How well do first-principles methods describe zircon-type TmVO4?

Lattice constant a
- calculated, PBE+U: 7.12 Å
- calculated, DFT (PBEsol): 7.054 Å
- calculated, DFT (PBE): 7.156 Å
- expt.: 7 Å (diffraction)
- expt.: 7.014 Å (tetragonal)
- expt.: 7.071 Å (zircon)

Lattice constant c
- calculated, DFT (PBEsol): 6.195 Å
- calculated, DFT (PBE): 6.288 Å
- calculated, PBE+U: 6.303 Å
- expt.: 6.259 Å (powder)
- expt.: 6.223 Å (tetragonal)

Highest zone-center phonon (calculated without LO-TO splitting)
- calculated, r2SCAN meta-GGA: 927 cm⁻¹
- expt.: 894 cm⁻¹ (Raman)
- expt.: 898 cm⁻¹ (77 K, Raman scattering)

Volume
- calculated, PBE+U: 13.32 Å³/atom
- calculated, r2SCAN meta-GGA: 12.78 Å³/atom
- calculated, DFT (PBEsol): 12.67 Å³/atom
- calculated, r2SCAN+U: 12.79 Å³/atom
- calculated, MACE-MPA-0 (machine-learned potential): 13.44 Å³/atom
- calculated, PET-OMat-S (machine-learned potential): 13.31 Å³/atom
- calculated, DFT (PBE): 13.42 Å³/atom
- expt.: 12.66 Å³/atom (diffraction)

C66
- calculated, r2SCAN meta-GGA: 22.6 GPa
- expt.: 16 GPa (quoted from Melcher)

Band gap
- calculated, GAM: 0.00 eV
- calculated, HISS: 5.19 eV
- calculated, DFT (PBE): 0.25 eV
- calculated, r2SCAN meta-GGA: 1.39 eV
- calculated, HSE06 hybrid DFT: 4.48 eV
- expt.: 3.7 eV (optical measurement)